Computed values

- Rh2Ge (Fm-3m): DFT-r2SCAN average volume per atom 15.4 Å3/atom [experiment: Rh2Ge (Pnma): volume = 13.73 Å³/atom (diffraction)]
- Na2BiNbO6 (R3): DFT-r2SCAN average volume per atom 12.4 Å3/atom
- HgBeF4 (I41/amd): DFT-r2SCAN average volume per atom 12.6 Å3/atom
- Hf3Ta6Ge2C7 (P3m1): r2SCAN+rVV10 average volume per atom 13.0 Å3/atom